{"formula": "BaSrTi2O6", "sg": "P4/mmm", "xc": "PBEsol0", "theoretical bandgap energy [eV]": 3.80, "observed": "Ba0.5Sr0.5TiO3 (alloy, Pm-3m): optical gap 3.96 eV (film)"}
{"formula": "NaReO4", "sg": "I41/amd", "xc": "DFT (PBEsol)", "E_f [eV per atom]": -1.74, "observed": "NaReO4 (I41/a): formation enthalpy -1057 kJ/mol (evaluated thermochemical data)"}
{"formula": "Pb2ZrHfO6", "sg": "P4mm", "xc": "DFT (PBE)", "mh* (harmonic average over directions) [m_e]": 0.625, "ΔE (vs. P4/mmm phase) [meV per atom]": -30.91}
{"formula": "BaPb2C2O6F2", "sg": "R-3m", "xc": "rev-vdW-DF2", "theoretical direct gap Eg,dir [eV]": 4.154}
{"formula": "Ru", "sg": "Im-3m", "case": "at 4 GPa", "xc": "DFT (PBEsol)", "N(E) within ~0.2 eV of EF [states/eV per atom]": 1.832, "ΔH relative to the hexagonal close-packed structure [meV per atom]": 672.5}
{"formula": "B2 NiMn", "sg": "Pm-3m", "xc": "revPBE", "magnetization M [μB per atom]": 2.20}
{"formula": "NbAs", "sg": "I41md", "case": "at the lattice parameters of NbP", "xc": "PET-OMAD-S (machine-learned potential)", "Voigt–Reuss–Hill shear modulus [GPa]": 91.18, "VRH Young's modulus [GPa]": 244.0, "elastic constant C11 [GPa]": 365.6, "elastic constant C12 [GPa]": 253.1, "elastic constant C13 [GPa]": 199.5, "elastic constant C33 [GPa]": 278.5}
{"formula": "Tm2Ru3Fe12Co2", "sg": "R-3m", "xc": "DFT (PBE)", "cell volume per atom [Å^3/atom]": 13.6}
{"formula": "ZnGeN2", "sg": "P3m1", "xc": "DFT (PBE)", "remark": "doubtful: it includes the strain energy of another functional's geometry", "ΔE (vs. Pna21 phase) [meV per atom]": 190.8}
{"formula": "L10 NiFe", "sg": "P4/mmm", "xc": "DFT (PBEsol)", "cell volume per atom [Å^3/atom]": 10.8, "observed": "volume 11.49 Å³/atom (diffraction)"}
{"formula": "Ag2PdSn", "sg": "P3m1", "case": "at the lattice parameters of Ag2CuSn", "xc": "PBE+rVV10L", "N(E) within ~0.2 eV of EF [states/eV per atom]": 0.308}
{"formula": "InGa2P3", "sg": "I-4m2", "case": "ε_[100] = -3.6%, uniaxial", "xc": "r2SCAN+D3(BJ)", "remark": "doubtful", "electron effective mass m* [m_e]": 0.21}
{"formula": "NbWMo2Ge8", "sg": "Pmmm", "case": "ε_[100] = +2%, uniaxial", "xc": "DFT (PBEsol)", "longest center-to-vertex distance in the Mo coordination polyhedron [Å]": 2.765, "average transverse strain [%]": -0.535}
{"formula": "Ru4Ge3Si", "sg": "R3", "xc": "DFT (PBEsol)", "E_f [eV per atom]": -0.41}
{"formula": "Pb3HfTi2O9", "sg": "Cmmm", "xc": "PBEsol+U", "remark": "doubtful", "electron effective mass m* [m_e]": 0.80}
{"formula": "Ba2CoO3", "sg": "C2/c", "xc": "PBE+U", "cell volume per atom [Å^3/atom]": 17.7}